DFT results

## Mg₆Zn₂Te₇Se (space group Imm2, no. 44), -2.25% biaxial strain in the (001) plane
LDA results
harmonic average of the effective mass of holes over crystal directions: 0.430 m₀

## W₆Ir₅Pt (space group Pmm2, no. 25), at 10 GPa
PBEsol results
average DOS within approximately ±0.4 eV of the Fermi level: 0.541 states/eV per atom

## CuIn2GeO6 (space group P-6m2)
PBEsol results
atomic volume: 12 Å3/atom

## TaVO₅ (space group Pm, no. 6)
LDA results
atomic volume: 12 Å3/atom
experiment: TaVO5 (Pnma): volume 16.19 Å³/atom (diffraction)

## NbWS₄ (space group P6̄m2, no. 187), +2% biaxial strain in the (0001) plane
PBE+D3(BJ) results
average DOS within approximately ±0.2 eV of the Fermi level: 0.448 states/eV per atom
strain energy per atom: 11.30 meV per atom
direction-averaged in-plane stress σip (positive for tension): 5.104 GPa

## CaC2-type lanthanum dicarbide
PBE results
average DOS within approximately ±0.2 eV of the Fermi level: 0.350 states/eV per atom
Fermi-surface average of vF: 7.088 10⁵ m/s

## CdMg₃F₈ (space group C2/m, no. 12)
PBEsol results
effective mass of electrons: 0.56 m₀

## Pb₃P₂O₈ (space group C2, no. 5)
PET-OMat-S (machine-learned potential) results
remark: without LO-TO splitting
maximum zone-center phonon frequency (no LO-TO splitting): 973 1/cm

## CsGaF₄ (space group I4̄m2, no. 119)
LDA results
lowest ω_opt(Γ) (< 0 if imaginary): -45.14 1/cm

## Tl₂InCl₃ (space group Cmmm, no. 65)
PET-MAD-S 1.6 (machine-learned potential) results
lowest ω_opt(Γ) (< 0 if imaginary): -39.34 1/cm

## InGaNAs (space group Pmm2)
PBE results
atomic volume: 19 Å3/atom

## AgAuS (space group Cmcm, no. 63)
PBEsol+D3 results
atomic volume: 18 Å3/atom

## tetragonal perovskite lead titanate, +1.5% uniaxial strain along [110], other dimensions held
GW (G₀W₀@PBE) results
calculated Eg (direct): 4.590 eV

## Sn3PtSe8 (space group C2/m), +1% biaxial strain in the (001) plane, other dimensions held
rev-vdW-DF2 results
mean NN distance: 2.624 Å
distance from platinum to the closest atom in its first coordination shell: 2.541 Å
first-shell Pt bond distance (max.): 2.542 Å

## MoSTe, sheet, +1% uniaxial strain along a shortest lattice vector
PBEsol results
harmonic average of the effective mass of holes over crystal directions: 4.149 m₀
strain energy per atom: 1.045 meV per atom
σ2D (uniaxial, tensile positive): 1.021 N/m

## Zr₂CS₂ (space group I4/mmm, no. 139)
r²SCAN+D3(BJ) results
formation energy from the elements: -1.1 eV atom⁻¹

## Pd₃Ni₄ (space group R3̄m, no. 166), spins ferromagnetic
RPBE results
remark: doubtful: it includes the strain energy of another functional's geometry
formation energy from the elements: 0.1 eV atom⁻¹

## Ti₃Hf₂C₂N₃ (space group I4/mmm, no. 139)
PBE results
atomic volume: 11 Å3/atom

## Ge₃Hf₃N₈ (space group Pm, no. 6)
PBEsol results
effective mass of electrons: 0.30 m₀

## L12 TaRh3 (space group Pm-3m)
PBEsol results
average DOS within approximately ±0.2 eV of the Fermi level: 0.519 states/eV per atom
Fermi-surface average of vF: 5.383 10⁵ m/s
intraband plasma frequency ωp (isotropic average): 5.615 eV
bulk resistivity × MFP, directional mean: 9.741 10⁻¹⁶ Ω m²

## NaK₃S₂ (space group Fd3̄m, no. 227)
LDA results
harmonic average of the effective mass of holes over crystal directions: 2.539 m₀
elastic stiffness constant C11: 19.94 GPa
elastic stiffness constant C12: 24.04 GPa
elastic stiffness constant C44: 16.15 GPa

## CoNiSi₄ (space group P4/mmm, no. 123), at 6 GPa
PBE results
atomic volume: 13 Å3/atom

## cubic strontium zirconate (space group Pm3̄m, no. 221)
PBE results
atomic volume: 15 Å3/atom
experiment: SrZrO3 (Pnma): volume 13.79 Å³/atom (diffraction)

## gold(I) bromide (space group P4₂/ncm, no. 138), +1.6% biaxial strain in the (001) plane
PBE+D3(BJ) results
strain energy per atom: 0.993 meV per atom
direction-averaged in-plane stress σip (positive for tension): 0.365 GPa